Calculated properties

With PET-OMat-S (machine-learned potential), we obtain for a neutral N interstitial in zinc-blende GaN (F-43m) (32-atom cell, N-rich) a defect formation energy of 4.29 eV. Calculations on the (001) MgO surface (12.8 Å slab) with GLLB-SC yield a calculated band gap of 7.66 eV. In the lab, bulk MgO (Fm-3m) shows a band gap of 7.8 eV. Calculations on a sheet of Sn2Ge6S3Se5 with r²SCAN (remark: doubtful: it relaxed to a cell whose proportions differ from the given one's by over 8%) yield a hole mass (harmonic mean over directions) of 0.787 m_e. Calculations on a neutral niobium-site vacancy (6-fold site) in NbTaN2 (Cm, monoclinic) (24-atom cell, μi = μi(pure element)) with r²SCAN (remark: doubtful: it includes the strain energy of another functional's geometry) yield a defect formation energy of 4.01 eV. Calculations on the (110) anatase TiO2 surface (4.0 Å slab) with LDA yield an ionization energy of 6.26 eV. Experimentally, TiO2 (anatase, I41/amd) has an ionisation energy of 7.3 eV (valence band maximum relative to vacuum). Calculations on Cr3LiO8 (Pnnm, orthorhombic) with GGA-PBEsol (remark: not the ground state) yield a largest spin moment on one atom of 2.082 μB. Calculations on the (11-20) surface of wurtzite InN (P63mc) (8.8 Å film) with RPBE yield an ionization energy of 5.15 eV. Calculations on the (010) Al5PAs3Sb surface (Cm, monoclinic) (8.1 Å slab) with r²SCAN yield an ionization energy of 5.59 eV. With PET-MAD-S 1.6 (machine-learned potential), we obtain for Cu substituting for Hg in ZnHgSSe (Pmm2) (1 in 8) a substitution energy of 0.14 eV. Calculations on As substituting for Bi in NiAs-type NiBi (P63/mmc) (1 in 16) with GGA-PBEsol yield a lattice constant a of 4.065 Å, a lattice constant c of 5.184 Å, a mean distance from the doped site to its 6 nearest neighbours of 2.492 Å and a change in volume per atom of -1.573 %. Calculations on Ni3Co4Fe7 (P4/mmm, tetragonal) with GGA-PBE yield a density of states within about 0.4 eV of the Fermi level of 0.942 states/eV per atom, a spin polarisation near the Fermi level of -62.43 % and a largest spin moment on one atom of 2.783 μB. Calculations on the (0001) Hf surface (P6/mmm, hexagonal) (7.1 Å slab) with revPBE yield a calculated band gap of 0.00 eV. Experimentally, bulk Hf (hcp, P63/mmc) has a band gap of 0 eV (a metal, no gap).